Relaxed structures from a DFT study of cubic SrTiO3 (Pm-3m) with Ce on 6.25% of the Ti sites (1.0×10²¹ cm⁻³); periodic array of neutral dopants, at the undoped r2SCAN lattice

They can include metastable forms, forms that only their symmetry keeps from distorting, and reference structures, such as a clean host or a free molecule. Many lattices were held, and may come from another functional.

A doped cell (1 Ce, 48 O, 16 Sr and 15 Ti atoms), relaxed in r2SCAN on the undoped crystal's lattice:
80
Lattice="0 7.8133 7.8133 7.8133 0 7.8133 7.8133 7.8133 0" pbc="T T T"
Ce 1.953 1.953 1.953
Ti 5.86 5.86 1.953
Sr 3.948 3.948 3.948
Sr 7.809 3.911 3.911
O 5.86 5.86 3.913
Sr 3.911 7.809 3.911
Sr 7.772 7.772 3.948
O 9.767 9.767 4.072
Ti 5.86 1.953 5.86
O 5.86 3.913 5.86
Ti 1.953 5.86 5.86
O 3.913 5.86 5.86
Ti 5.86 5.86 5.86
O 7.807 5.86 5.86
Ti 9.767 5.86 5.86
O 5.86 7.807 5.86
O 9.767 7.804 5.886
Ti 5.86 9.767 5.86
O 7.804 9.767 5.886
Ti 9.767 9.767 5.933
O 11.729 9.767 5.886
O 9.767 11.729 5.886
Sr 3.911 3.911 7.809
Sr 7.772 3.948 7.772
O 5.86 5.86 7.807
O 9.767 5.886 7.804
Sr 3.948 7.772 7.772
Sr 7.809 7.809 7.809
Sr 11.725 7.809 7.809
O 5.886 9.767 7.804
O 9.767 9.767 7.842
O 13.648 9.767 7.804
Sr 7.809 11.725 7.809
O 9.767 13.648 7.804
O 9.767 4.072 9.767
Ti 5.86 5.86 9.767
O 7.804 5.886 9.767
Ti 9.767 5.933 9.767
O 11.729 5.886 9.767
O 5.886 7.804 9.767
O 9.767 7.842 9.767
O 13.648 7.804 9.767
O 4.072 9.767 9.767
Ti 5.933 9.767 9.767
O 7.842 9.767 9.767
Ti 9.767 9.767 9.767
O 11.691 9.767 9.767
Ti 13.6 9.767 9.767
O 15.461 9.767 9.767
O 5.886 11.729 9.767
O 9.767 11.691 9.767
O 13.648 11.729 9.767
O 7.804 13.648 9.767
Ti 9.767 13.6 9.767
O 11.729 13.648 9.767
O 9.767 15.461 9.767
O 9.767 5.886 11.729
Sr 7.809 7.809 11.725
O 5.886 9.767 11.729
O 9.767 9.767 11.691
O 13.648 9.767 11.729
Sr 11.725 11.725 11.725
O 9.767 13.648 11.729
O 13.673 13.673 11.726
Sr 15.586 11.761 11.761
Sr 11.761 15.586 11.761
O 9.767 7.804 13.648
O 7.804 9.767 13.648
Ti 9.767 9.767 13.6
O 11.729 9.767 13.648
O 9.767 11.729 13.648
O 13.673 11.726 13.673
O 11.726 13.673 13.673
Ti 13.673 13.673 13.673
O 15.62 13.673 13.673
O 13.673 15.62 13.673
O 9.767 9.767 15.461
Sr 11.761 11.761 15.586
O 13.673 13.673 15.62
Sr 15.586 15.586 15.586

A doped cell (1 Ce, 48 O, 16 Sr and 15 Ti atoms), relaxed in r2SCAN on the undoped crystal's lattice:
80
Lattice="0 7.8133 7.8133 7.8133 0 7.8133 7.8133 7.8133 0" pbc="T T T"
Ce 1.958 1.951 1.954
O 5.862 3.914 2.027
O 7.805 5.822 2.015
Ti 5.857 5.856 1.95
O 4.067 1.935 2.33
O 9.74 7.654 2.333
Sr 7.796 3.919 3.902
O 2.008 5.649 3.898
O 5.799 5.933 3.912
Sr 3.913 7.801 3.897
O 6.07 9.703 3.899
Sr 3.952 3.949 3.959
Sr 7.763 7.759 3.964
O 9.468 10.094 4.068
O 9.763 7.825 5.649
O 3.902 1.959 5.653
Ti 5.855 1.952 5.849
O 5.867 3.912 5.787
Ti 1.952 5.856 5.848
O 7.808 5.857 5.798
Ti 9.765 5.856 5.85
Ti 5.855 9.766 5.847
O 3.913 5.858 5.916
Ti 5.862 5.854 5.851
O 11.727 5.864 5.927
O 5.863 7.809 5.926
O 13.67 7.808 5.937
Ti 9.756 9.769 5.9
O 7.826 1.947 6.077
O 9.771 3.898 6.077
O 7.792 9.757 6.107
O 9.778 11.748 6.118
O 2.269 9.452 7.655
Sr 7.75 3.973 7.762
O 5.915 5.793 7.807
O 1.897 6.074 7.83
O 9.705 6.13 7.787
Sr 4.009 7.713 7.758
Sr 7.811 7.824 7.815
Sr 11.736 7.8 7.808
O 9.941 9.593 7.833
O 5.653 9.832 7.828
O 13.411 9.837 7.789
Sr 7.801 11.731 7.816
Sr 11.711 11.722 7.814
O 5.922 13.603 7.812
O 7.659 1.972 9.41
O 9.799 4.064 9.401
O 7.833 9.782 9.591
O 9.785 11.702 9.59
O 3.914 5.863 9.704
Ti 9.766 5.911 9.749
O 11.727 5.903 9.71
O 5.895 7.806 9.691
O 13.67 7.809 9.697
Ti 13.621 9.762 9.75
Ti 5.857 5.857 9.763
O 7.808 5.858 9.832
Ti 5.908 9.765 9.76
Ti 9.766 9.767 9.766
O 13.64 11.729 9.846
Ti 9.762 13.626 9.759
O 11.7 9.755 9.95
O 9.749 7.835 9.951
O 5.807 5.927 11.729
Sr 7.821 7.807 11.714
O 9.597 9.942 11.707
Sr 11.716 11.707 11.71
O 6.13 9.698 11.755
Sr 15.522 11.816 11.762
O 9.829 13.405 11.756
Sr 11.782 15.554 11.771
O 9.759 7.787 13.425
O 11.75 9.778 13.429
O 7.81 5.861 13.622
Ti 9.761 9.761 13.634
O 13.676 11.726 13.611
Ti 13.67 13.676 13.677
Sr 11.765 11.77 15.56
Sr 15.576 15.584 15.571
